First-principles data

Na5Sn2 (R-3m) | r2SCAN+rVV10 | computed band gap: 0.0 eV
Sc3Ni2 (R-3) | r2SCAN+rVV10 | net magnetic moment μ: 0.0 μ_B/atom
ZrNa2S3 (C2/m, monoclinic), temperature: 300, mass of: Na, mass: 39.1 | Boltzmann equation in r2SCAN, with Na's mass set to 39.1 | relative coherence contribution to the lattice thermal conductivity at 300 K (BTE, r2SCAN, one element's mass changed): 12.00 % | 4-phonon to total scattering rate ratio τ_4ph⁻¹/τ_tot⁻¹ for heat-carrying modes with one element's mass rescaled (phonon BTE, r2SCAN, 300 K): 13.0 % | phonon mean free path at 50% cumulative lattice thermal conductivity at 300 K (BTE, r2SCAN, one element's mass changed): 22.3 nm | lattice thermal conductivity along the a axis at 300 K from the Boltzmann transport equation in r2SCAN with the atomic mass of one element changed: 2.53 W/m-K | κ_l,b (300 K, BTE, r2SCAN, mass substitution on one element): 2.14 W/m-K | κ_ph ∥ c (300 K, phonon BTE, DFT-r2SCAN, modified mass for one element): 1.68 W/m-K
WTbBa2O6 (Fm-3m, cubic) | DFT (r2SCAN) | formation enthalpy: -3.1 eV per atom
cubic ZnTe | r2SCANh | mean atomic volume: 29 Å³ per atom [measured: volume 28.08 Å³/atom (diffraction)]
TlTeI3 (P2_1/c, monoclinic) | r2SCAN+rVV10 | mean atomic volume: 40 Å³ per atom
GaTi3C (Cmcm, orthorhombic) | DFT (r2SCAN) | r2SCAN resistivity of a square wire of width 8 nm at 300 K, including any spin-orbit correction: 21.4 μΩ cm | τ_Drude (300 K, r2SCAN, SOC-corrected where applicable): 11.3 fs | ρ_ph(77 K) from Ziman's formula (r2SCAN, with any SOC correction): 2.90 μΩ cm | unscreened plasma frequency (r2SCAN, spin-orbit corrected where applicable): 3.81 eV | (1/ρ)(dρ/dT) of the phonon-limited resistivity at 300 K in r2SCAN with any SOC correction: 0.408 % per K | electrical resistivity anisotropy ratio (max/min): 4.13
CuMnGaS3 (Cm) | DFT (r2SCAN) (remark: without scattering by spins) | BTE-calculated LTC along the a axis at 300 K using r2SCAN: 7.09 W/m-K | phonon thermal conductivity along b at 300 K from r²SCAN Boltzmann transport calculations: 8.54 W/m-K | lattice thermal conductivity κ_L in the c direction at 300 K from the phonon BTE with the r2SCAN functional: 7.17 W/m-K | Tr(κ_L)/3 of the isotopically pure material at 300 K (BTE, r2SCAN functional): 7.72 W/m-K | max. principal κ_L (300 K, BTE, r2SCAN): 8.54 W/m-K